DFT results

| Compound | Symmetry | System | Functional | Remark | Result | observed |
|---|---|---|---|---|---|---|
| tetradymite-type Bi₂Se₂Te | - | atomically thin sheet, 3 monolayers | vdW-DF-cx | - | EA 4.9 eV | - |
| HfZrTi2Si8 | Cm | As substituting for Si (site 5 of 6), 1 in 16 | PET-OMat-S (machine-learned potential) | - | substitution energy E_sub 0.5 eV | - |
| ordered InAs₀.₅Sb₀.₅ | P4̄m2 | - | PET-OMAD-S+D3(BJ) (machine-learned potential) | - | average volume per atom 30 A^3/atom | - |
| wurtzite-derived ZnSiN₂ | - | - | PBE | - | length of lattice vector a 5.283 Å; cell length b 6.310 Å; lattice parameter c 5.072 Å | a = 5.246, b = 6.28, c = 5.022 Å (powder XRD, on the paper's own axes) |
| Bi₂InSbTe₆ | Cm | atomically thin sheet, 2 monolayers | LDA | - | theoretical lowest direct band-gap energy E_dir 0.603 eV | - |
| MoCrSiGe | P2₁ | - | PBEsol | - | electronic density of states near the Fermi level (within about 0.2 eV) 0.709 states/eV per atom; degree of spin polarisation around EF 19.08 %; largest single-site spin moment (m_max) 1.540 μ_B | - |
| K₂MgNiF₆ | P4/mmm | - | LDA | - | largest single-site spin moment (m_max) 1.694 μ_B | - |
| YPbPS | P4/mmm | - | PBEsol | - | bulk modulus 76 GPa | - |
| ordered Cd₀.₂₅Hg₀.₂₅Zn₀.₅Te | I4̄ | indium atom occupying a mercury lattice site, 1 out of 4 | PBEsol | - | length of lattice vector a 6.332 Å; lattice parameter c 12.49 Å; average distance from the dopant site to its 4 nearest neighbors 2.905 Å; atomic volume change ΔΩ/Ω0 1.088 % | - |
| ordered LiAl₀.₅Ga₀.₅O₂ | C222₁ | - | LDA | doubtful: it includes the strain energy of another functional's geometry | mixing enthalpy with respect to P41212 LiAlO₂ and P41212 LiGaO₂ 3.819 meV atom⁻¹ | - |
| B₂NAs | C2/m | oxygen atom occupying a nitrogen lattice site, with 25% oxygen and +3% equibiaxial strain parallel to (010) in the ordered crystal's frame | PBEsol | doubtful: the k-mesh, or the interpolation on it, may be too coarse | electronic density of states near the Fermi level (within about 0.4 eV) 0.112 states/eV per atom | - |
| HfTa₂C₃ | P3̄m1 | nitrogen atom occupying a carbon lattice site (next to 3 Hf and 3 Ta), 1 out of 12 | PBE | doubtful: it includes the strain energy of another functional's geometry | substitution energy E_sub -1.5 eV | - |
| cubic V₄GaS₈ (001) surface | - | 4.8 Å thin film | PBEsol | - | average nearest-neighbor distance 2.267 Å; z_max − z_min of the slab's atomic positions 2.794 Å; minimum nearest-neighbour distance 2.239 Å | - |
| hexagonal La2O3 | P-3m1 | (0001) surface, 12.4 Å film | r2SCAN+D3(BJ)-ATM | - | γ_surf 0.9 J m-2 | - |
| GeBi₂S₂Te₂ | R3̄m | - | PBE | - | electronic density of states near the Fermi level (within about 0.2 eV) 0.055 states/eV per atom | - |
| NiSi2 | Fm-3m | (111) surface, 18.7 Å film | RPBE | doubtful: it includes the strain energy of another functional's geometry | γ_surf 1.0 J m-2 | - |
| Co₃Fe (111) surface | Pm3̄m | 8.0 Å thin film | PET-OMat-S (machine-learned potential) | - | γ_surf 2.2 J m-2 | - |
| Al₆PAs₂Sb₃ | Pm | - | PBE | - | harmonic mean of the directional hole effective masses 0.301 m₀ | - |
| Tl₂ZnGeSe₄ | I4̄2m | - | PET-OMAD-S (machine-learned potential) | - | Hill shear modulus 14.35 GPa; Young's modulus (Voigt–Reuss–Hill average) 37.30 GPa; elastic stiffness constant C11 47.30 GPa; elastic stiffness constant C12 18.74 GPa; elastic stiffness constant C13 18.25 GPa; elastic stiffness constant C33 82.56 GPa | - |
| zinc-blende GaSb | F-43m | (110) surface, 8.8 Å film | PW91 | - | VBM depth below vacuum 4.5 eV | ionisation energy = 4.79 eV (single crystal, (110) face, 1x1 surface) |
| CsCl-type RuAl (110) surface | - | 17.0 Å thin film | PBE | - | workfunction 4.7 eV | - |
| MoWSSe3 | P3m1 | neutral W vacancy, 24-atom cell | PBE+D3(BJ) | doubtful: the moment doesn't fit the electron count, so bands are partly filled on this k-mesh | total spin magnetic moment of the cell 0.750 μ_B; largest single-site spin moment (m_max) 0.072 μ_B | - |
| α-AlF3 | R-3c | neutral F vacancy, 32-atom cell | LDA | - | total spin magnetic moment of the cell 1 μ_B; largest single-site spin moment (m_max) 0.099 μ_B | - |
| InSb (110) surface | - | 13.8 Å thin film | PBEsol+D3(BJ) | - | VBM depth below vacuum 4.6 eV | ionisation energy = 4.77 eV (single crystal, (110) face, photoelectric threshold) |